When In16Ga15Si2P31 (space group P1, triclinic) is calculated with r²SCANh, the net magnetic moment μ is 0.00 μB per atom.
We ran the study of adsorption in BEEF-vdW (on RPBE's structures) on the (112) surface of TaNi2Pd (space group I4/mmm, tetragonal) (slab: large) and found that its BEEF-vdW ensemble uncertainty in the C adsorption energy is 0.30 eV, its BEEF-vdW ensemble uncertainty in the O adsorption energy is 0.17 eV and its Bayesian error estimate (BEEF-vdW) for the difference in carbon and oxygen adsorption energies is 0.40 eV.
We ran DFT (r2SCAN) on Fe3Al2 (space group Pmmm) and found that its net magnetic moment μ is 1.33 μB per atom.
When B2S3 (boron sulfide) (space group C2/m, monoclinic) is calculated with optB86b-vdW, the atomic volume is 18.0 A^3/atom. Measurements on B2S3 (P21/c) find a volume of 20.04 Å³/atom (diffraction).
When the (11-20) surface of KGeP (space group R3m, rhombohedral) (slab: large) is calculated with the study of adsorption in HSE06+D4 (starting from r²SCAN's structures), the HSE06-D4 E_ad of H is -0.43 eV.
When BaPtTe2 (space group Cmcm, orthorhombic) is calculated with hybrid DFT (HSE06), the computed smallest direct gap is 0.20 eV and the computed electronic band gap E_g with SOC included is 0.07 eV.
When Lu8Hf3Se18 (space group C2/m) is calculated with r²SCAN+D4, the atomic volume is 26.8 A^3/atom.
We ran r²SCAN+rVV10 on KAlTe2 (space group C2/c, monoclinic) and found that its compression modulus is 23 GPa.
When Bi5NiPd10Te7 (space group P3m1, trigonal) is calculated with DFT (r2SCAN), the theoretical density is 9.87 g cm⁻³, the signed distance to the hull of all other phases (positive above) is 22 meV atom⁻¹, the crystal binding energy relative to isolated atoms is 3.50 eV atom⁻¹ and the electronic density of states at the Fermi level N(E_F) is 0.46 per eV per atom.
We ran r²SCAN+U on FeOF (space group Pbam) and found that its net magnetic moment μ is 0.00 μB per atom.
We ran DFT (r2SCAN) on the (11-23) surface of ScTi2Mo2Tc2 (space group R-3m, rhombohedral) and found that its surface energy per unit area is 2.55 J/m2.
When CsAgTe (space group R-3, rhombohedral) is calculated with r²SCAN+rVV10, the atomic volume is 39.7 A^3/atom.